Computed values

hexagonal Ni3Sn, -2% axial strain in the [0001] direction / MACE-MPA-0 (machine-learned potential) / cell volume per atom: 12.8 Å³/atom [experimental value: unstrained Ni3Sn (P63/mmc): volume 12.89 Å³/atom (diffraction)]
Li2HgSiS2Se2 (space group Fmm2, #42) / PET-OMat-S+D3(BJ) (machine-learned potential) / cell volume per atom: 21.6 Å³/atom
Ag2CuAl (space group P4/mmm, #123) / HSE06 hybrid DFT (remark: doubtful: it relaxed to a cell whose proportions differ from the given one's by over 8%) / cell volume per atom: 15.5 Å³/atom
Cs2SrBe2F8 (space group R-3m, #166) / HSE06 hybrid DFT / cell volume per atom: 16.5 Å³/atom